CaFe2O4-type SrIn2O4: calculated and measured properties

Band gap: calculated: G0W0 with spin-orbit coupling 3.93 eV; revTPSS 1.98 eV; PBE0 4.19 eV; r2SCAN meta-GGA 2.59 eV; QSGW, on the r2SCAN structure 5.06 eV; an optimally tuned hybrid with spin-orbit coupling 4.05 eV; DFT-LDA 2.13 eV; B3LYP 3.61 eV; HSE06 hybrid DFT 3.49 eV; optB88-vdW 1.90 eV; G₀W₀@r2SCAN 3.86 eV; evGW0 4.12 eV; r2SCAN+D3(BJ)-ATM 2.64 eV; DFT (PBE) 1.82 eV | measured: 3.6 eV (tunnel structure)
Volume: calculated: r2SCAN+D3(BJ)-ATM 13.2 Å³/atom; DFT-LDA 12.78 Å³/atom; DFT (PBEsol) 13.2 Å³/atom; HSE06+D3 12.87 Å³/atom; RPBE 14.18 Å³/atom; r2SCAN0 13 Å³/atom; r2SCAN meta-GGA 13.29 Å³/atom; B3LYP 13.66 Å³/atom; r2SCAN+rVV10 13.15 Å³/atom; rev-vdW-DF2 13.45 Å³/atom; PBE0 13.22 Å³/atom; HSE06 hybrid DFT 13.23 Å³/atom; vdW-DF-cx 13.27 Å³/atom; DFT (PBE) 13.75 Å³/atom | measured: 13.10 Å³/atom (diffraction)
Static dielectric constant: calculated: r2SCANh 12.9; DFT (PBEsol) 14.55; r2SCAN+rVV10 12.9; r2SCAN meta-GGA 13.27 | measured: 11.2 (polycrystal, infrared reflectivity); 12.3 (polycrystal, 96.5% dense, microwave dielectric measurement)